Simulation summary

ordered AlTe₀.₂₅Se₀.₅S₀.₂₅ (space group P3m1), under +0.75% of biaxial strain in the (0001) plane (on the ordered crystal's own axes)
functional: PBE+D3(BJ)
lattice constant a: 3.799 Å
lattice constant c: 16.24 Å

Zr2Co2In (space group P4/mbm)
functional: GGA-PBE
lattice constant a: 7.207 Å
lattice constant c: 3.292 Å
measured: a = 7.205, c = 3.316 Å (powder, X-ray diffraction)

Ge₂PBr, I substitutional on Br (I_{Br}) in a sheet, 1 in 8
functional: GGA-PBE
lattice constant a: 3.787 Å
lattice constant b: 4.617 Å
height between the outermost atoms: 8.877 Å
mean distance from the doped site to its 2 nearest neighbours: 2.884 Å
change in area per atom: 0.290 %

ordered W₀.₅Mo₀.₅STe (space group P6̄m2), Re substitutional on Mo (Re_{Mo}), under -1.6% of biaxial strain in the (0001) plane (on the ordered crystal's own axes), 1 in 4
functional: rVV10
lattice constant a: 3.344 Å
lattice constant c: 13.39 Å
mean distance from the doped site to its 6 nearest neighbours: 2.435 Å
change in volume per atom: -0.313 %

ordered Ba₀.₅Sr₀.₅Cd₂P₂ (space group C2/m)
functional: r²SCAN
lattice constant a: 16.74 Å
lattice constant b: 4.394 Å
lattice constant c: 7.603 Å

rock-salt CrN
functional: GGA-PBEsol
remark: not the ground state
lattice constant a: 4.058 Å
density: 6.560 g/cm³
mean distance to the nearest neighbour: 2.029 Å
shortest distance between two atoms: 2.029 Å
measured: a = 4.14 Å (X-ray diffraction), density 6.14 g/cm³ (cubic, theoretical)

ordered Sn₀.₈Ge₀.₂SSe (space group P3m1), Bi substitutional on Sn (Bi_{Sn}) (site 4 of 4), 8.33% Bi
functional: PBE+D3(BJ)
lattice constant a: 3.712 Å
lattice constant c: 29.39 Å
mean distance from the doped site to its 6 nearest neighbours: 2.831 Å
change in volume per atom: 0.707 %

WMoInCsO₈ (space group P3m1)
functional: GGA-PBE
lattice constant a: 5.945 Å
lattice constant c: 8.456 Å

LaCsAsCl (space group R3m)
functional: GGA-PBEsol
lattice constant a: 4.442 Å
lattice constant c: 24.36 Å

χ-Co₃W, Pd substitutional on Co (Pd_{Co}), 1 in 18
functional: GGA-PBEsol
lattice constant a: 5.081 Å
lattice constant c: 4.069 Å
mean distance from the doped site to its 12 nearest neighbours: 2.564 Å
change in volume per atom: 1.836 %

InPb4Te5 (space group I4/mmm)
functional: GGA-PBEsol
lattice constant a: 4.517 Å
lattice constant c: 32.05 Å
density: 8.033 g/cm³
mean distance to the nearest neighbour: 3.178 Å
shortest distance between two atoms: 3.141 Å

calcite-type AlBO₃ (space group R3̄c), Zn substitutional on Al (Zn_{Al}), 1 in 8
functional: r²SCAN
lattice constant a: 4.489 Å
lattice constant c: 13.89 Å
mean distance from the doped site to its 6 nearest neighbours: 2.052 Å
change in volume per atom: 2.092 %

TiSn2S6 (space group P-3m1), Sb substituting for Sn, 1 in 8
functional: r2SCAN+D3(BJ)
lattice constant a: 3.585 Å
lattice constant c: 17.62 Å
mean distance from the doped site to its 6 nearest neighbours: 2.590 Å
change in volume per atom: 0.214 %

HfSTe, Bi substitutional on Te (Bi_{Te}) in a sheet, 1 in 12
functional: GGA-PBEsol
lattice constant a: 3.713 Å
height between the outermost atoms: 3.433 Å
mean distance from the doped site to its 3 nearest neighbours: 3.039 Å
change in area per atom: -1.019 %

Al₃Cu (space group P3̄m1)
functional: GGA-PBEsol
lattice constant a: 2.788 Å
lattice constant c: 8.814 Å

Al₃CuNiPt (space group R3m), Fe substitutional on Ni (Fe_{Ni}), 1 in 4
functional: r²SCAN
lattice constant a: 4.060 Å
lattice constant c: 20.06 Å
mean distance from the doped site to its 10 nearest neighbours: 2.733 Å
change in volume per atom: 0.793 %

CsLaS2 (space group R-3m)
functional: GGA-PBE
lattice constant a: 4.350 Å
lattice constant c: 24.21 Å
measured: a = 4.306, c = 24.08 Å (α-NaFeO2 type, X-ray diffraction)

ordered Ti₀.₅Hf₀.₅WSi₂ (space group Pmm2), Ge substitutional on Si (Ge_{Si}) (next to 2 Hf, 6 Si, 1 Ti and 3 W), 12.5% Ge
functional: r²SCAN
remark: doubtful: the cells may differ in a second way, such as a distortion that only some of them made, so their differences needn't come from the stated change
lattice constant a: 3.038 Å
lattice constant b: 7.844 Å
lattice constant c: 5.254 Å
mean distance from the doped site to its 12 nearest neighbours: 2.865 Å
change in volume per atom: 0.786 %

GaMo₂C MAX phase (space group P6₃/mmc), B substitutional on C (B_{C}), under -0.75% of biaxial strain in the (0001) plane (on the ordered crystal's own axes), 12.5% B
functional: GGA-PBEsol
lattice constant a: 3.013 Å
lattice constant c: 13.19 Å
mean distance from the doped site to its 6 nearest neighbours: 2.138 Å
change in volume per atom: 0.073 %

Cd₃Mg₃SeTe₅ (space group P3m1)
functional: GGA-PBE
lattice constant a: 4.577 Å
lattice constant c: 22.41 Å

InScO₃ (space group R3c), Sn substitutional on In (Sn_{In}), 1 in 8
functional: GGA-PBEsol
lattice constant a: 5.425 Å
lattice constant c: 14.44 Å
mean distance from the doped site to its 6 nearest neighbours: 2.155 Å
change in volume per atom: 0.578 %

ordered InTe₀.₂₅Se₀.₅S₀.₂₅ (space group Cm)
functional: r2SCAN+D3(BJ)
lattice constant a: 17.28 Å
lattice constant b: 4.062 Å
lattice constant c: 7.020 Å
density: 5.294 g/cm³
mean distance to the nearest neighbour: 2.629 Å
β of the conventional cell: 98.39 °

WSe2, Mo substituting for W in a sheet, 1 in 12
functional: GGA-PBEsol
lattice constant a: 3.270 Å
height between the outermost atoms: 3.350 Å
mean distance from the doped site to its 6 nearest neighbours: 2.520 Å
change in area per atom: 0.002 %

ordered NbAs₀.₇₅P₀.₂₅ (space group C2)
functional: GGA-PBE
lattice constant a: 4.868 Å
lattice constant b: 11.66 Å
lattice constant c: 4.867 Å
density: 7.541 g/cm³
mean distance to the nearest neighbour: 2.590 Å
β of the conventional cell: 90.31 °

ferroelectric NbLiO₃, W substitutional on Nb (W_{Nb}), 1 in 8
functional: GGA-PBE
lattice constant a: 5.188 Å
lattice constant c: 13.93 Å
mean distance from the doped site to its 3 nearest neighbours: 1.920 Å
change in volume per atom: -0.449 %

ordered NiGe₀.₅Si₀.₅ (space group Pmn2₁)
functional: GGA-PBE
lattice constant a: 3.391 Å
lattice constant b: 5.331 Å
lattice constant c: 5.741 Å
density: 6.979 g/cm³
mean distance to the nearest neighbour: 2.323 Å
shortest distance between two atoms: 2.279 Å

AlYO₃ (space group Imma), Cd substitutional on Y (Cd_{Y}), 1 in 8
functional: r²SCAN
lattice constant a: 5.189 Å
lattice constant b: 7.429 Å
lattice constant c: 5.248 Å
mean distance from the doped site to its 5 nearest neighbours: 2.352 Å
change in volume per atom: 0.082 %

BiSbSTe2 (space group Pm)
functional: GGA-PBEsol
lattice constant a: 7.258 Å
lattice constant b: 4.196 Å
lattice constant c: 10.37 Å
density: 6.720 g/cm³
mean distance to the nearest neighbour: 2.826 Å
β of the conventional cell: 104.7 °

InGa5P3As3 (space group Pm), Ge substituting for P (next to 3 Ga and 1 In), 1 in 6
functional: GGA-PBEsol
lattice constant a: 6.873 Å
lattice constant b: 3.995 Å
lattice constant c: 9.813 Å
mean distance from the doped site to its 4 nearest neighbours: 2.462 Å
change in volume per atom: 1.066 %

ordered W₀.₅Mo₀.₅Si₂ (space group Cmme)
functional: GGA-PBEsol
lattice constant a: 4.521 Å
lattice constant b: 7.818 Å
lattice constant c: 9.042 Å
density: 8.150 g/cm³
mean distance to the nearest neighbour: 2.589 Å
shortest distance between two atoms: 2.580 Å

ordered Mg₀.₂Cd₀.₂Zn₀.₆O (space group R3m), Sn substitutional on Cd (Sn_{Cd}), 1 in 4
functional: GGA-PBE
lattice constant a: 3.317 Å
lattice constant c: 41.66 Å
mean distance from the doped site to its 4 nearest neighbours: 2.183 Å
change in volume per atom: 0.416 %

GeYSbTe4, sheet
functional: rVV10
lattice constant a: 4.303 Å
height between the outermost atoms: 11.59 Å